First-principles data

HSE06 run on MnP-type PtSi, under biaxial strain of +3% in the (100) plane, other dimensions fixed finished: calculated band gap = 0.00 eV; vs observed: unstrained PtSi (B31, Pnma): band gap 0 eV (a metal, no gap)
r²SCAN run on Li5Pd (P-62m) finished: formation energy = -0.17 eV/atom
r²SCAN run on HfSe2 (Pbca) finished: density = 8.196 g/cc, average nearest-neighbor distance = 2.654 Å, unit-cell edge length a = 6.466 Å, unit-cell edge length b = 12.57 Å, length of lattice vector c = 6.707 Å, average first-shell bond length around the Se site = 2.744 Å; vs observed: HfSe2 (P-3m1): density 7.46 g/cm³
WC run on TaO (R-3m) finished: volume = 10.9 Å³ per atom; vs observed: TaO (Fm-3m): volume 10.50 Å³/atom (diffraction)
mTASK run on PNO2H6 (C2/m) finished: calculated band gap = 0.00 eV
r²SCAN run on ilmenite-type LiNbO3 (R-3), +1% biaxial strain in the (0001) plane finished: static k value = 23.5; vs observed: unstrained LiNbO3 (R3c): static permittivity 28 (single crystal, along polar axis)
PBEsol run on CdCN2 (R-3m), (0001) in-plane biaxial strain of +1% finished: calculated band gap = 2.30 eV
AM05 run on MgAg2SiTe4 (I-4) finished: formation energy = -0.24 eV/atom
r²SCAN run on LaLiOSe (P4/nmm) finished: static k value = 16.8
HSE06 run on MoTaNbAl9 (Fmm2) finished: formation energy = -0.41 eV/atom
LDA run on PtGe2 (Pnnm) finished: volume = 17.0 Å³ per atom; vs observed: volume 17.39 Å³/atom (diffraction)
r2SCAN+rVV10 run on NiGaAl (F-43m) finished: formation energy = -0.40 eV/atom
PBEsol run on Ba2BiNbO6 (R-3), (0001) in-plane biaxial strain of -1% finished: energy relative to the unstrained structure = 2.193 meV/atom, average of the two in-plane principal stresses (tension taken as positive) = -2.257 GPa
r2SCAN+rVV10 run on Ni2GeO6 (C2/m) finished: calculated minimum vertical band gap = 1.844 eV
r²SCAN run on MgCaZn3Te5 (Imm2) finished: harmonic mean of the directional hole effective masses = 0.754 m0
WC run on Mo3Sb (Pm-3n) finished: frequency of the lowest Γ-point optical mode (negative values denote imaginary frequencies) = 99.43 cm^-1
r²SCAN run on Ba3CaFe2Se9 (P3m1) (remark: not the ground state) finished: calculated band gap = 0.00 eV
PBEsol run on MgHfNiPd (Cmm2) finished: density of electronic states g(E) within roughly 0.4 eV on either side of the Fermi level = 0.595 states/eV per atom, ω_max(Γ) of the simulation cell = 283.5 cm^-1, enthalpy of mixing ΔH_mix from the P4/mmm end members MgHfPd2 and MgHfNi2 = 10.71 meV/atom
LDA run on Sn3TaC (Pm-3m) finished: density of electronic states g(E) within roughly 0.2 eV on either side of the Fermi level = 0.902 states/eV per atom
HSE06 run on Ti3Pt (Pm-3n) finished: volume = 15.7 Å³ per atom; vs observed: volume 15.91 Å³/atom (diffraction)
PET-MAD-S 1.6 (machine-learned potential) run on Ti3Rh2Pt (P4/mmm) (remark: without LO-TO splitting) finished: ω_max(Γ) = 258 cm^-1
LDA run on TiS3 (Cmcm) finished: volume = 17.4 Å³ per atom; vs observed: TiS3 (P21/m): volume 18.12 Å³/atom (293 K, diffraction)
PBEsol run on CaLuS2 (P63/mmc) finished: electron-phonon resistivity at 300 K = 23.5 μΩ cm
PBEsol run on MoFe2ScN (P4/mmm) finished: formation energy = -0.28 eV/atom